Computed values

| crystal | space group | functional | remark | computed band gap [eV] | observed |
|---|---|---|---|---|---|
| β-BaHf(PO4)2 | - | GW (G0W0 from r2SCAN) | - | 7.72 | - |
| tetragonal Na2Ti2As2O | I4/mmm, #139 | HSE | - | 0.29 | - |
| TiCoPdZn | P4mm | r²SCAN | - | 0.00 | - |
| GdYO2Te | I4mm | HSE | - | 1.82 | - |
| tetragonal Y-Rh-Pt-Ga compound Y2Rh3PtGa4 | P-4m2, #115 | r²SCAN | - | 0.00 | - |
| monoclinic indium selenide InSe | C2/m, #12 | HSE | - | 1.90 | InSe (layered): band gap 1.29 eV (indirect) |
| monoclinic CrP3O9 | Cc, #9 | HSE | - | 5.20 | - |
| TlAlMo2O8 | P-3m1 | HSE | - | 5.25 | - |
| CsPt(PO4)2 | R-3 | HSE | - | 0.00 | - |
| C16H11ClO2 | P-1 | HSE | - | 3.58 | - |
| monoclinic C15H19NO3 | P21, #4 | HSE | - | 5.36 | - |
| monoclinic Mg-Pt-Au compound MgPtAu4 | C2/c, #15 | HSE | - | 0.00 | - |
| monoclinic holmium yttrium silver sulfide HoY2Ag3S6 | C2/m, #12 | HSE | 4f levels left out | 2.98 | - |
| monoclinic lithium thallium zinc fluoride LiTlZnF4 | P21/m, #11 | HSE | - | 5.24 | - |
| monoclinic lithium cerium protactinium selenide Li2CePaSe4 | P2/m, #10 | HSE | - | 0.00 | - |
| RbSc(SeO3)2 | P63mc | GW (G0W0 from r2SCAN) | - | 7.34 | optical gap 4.9 eV (298 K, UV-vis diffuse reflectance) |
| LiCoRuF6 | P-31c | HSE | - | 2.65 | - |
| tetragonal lanthanum platinum telluride La3PtTe2 | I4/mmm, #139 | r2SCAN+rVV10 | - | 0.00 | - |
| monoclinic potassium bismuth tin bromide KBiSn2Br8 | P2/m, #10 | HSE | - | 2.26 | - |
| orthorhombic magnesium nickel germanide Mg5Ni6Ge | Immm, #71 | r²SCAN | - | 0.00 | - |
| orthorhombic As2SO6 | P21212, #18 | GW (G0W0 from r2SCAN) | - | 7.04 | - |
| monoclinic Ag(C4H4N2)(NO2) | C2/c, #15 | HSE | - | 2.89 | - |
| triclinic C15H15MnN4O5 | P-1, #2 | r2SCAN+rVV10 | - | 3.45 | - |
| FrCr(CO3)2 | R-3 | r2SCAN+U | - | 3.19 | - |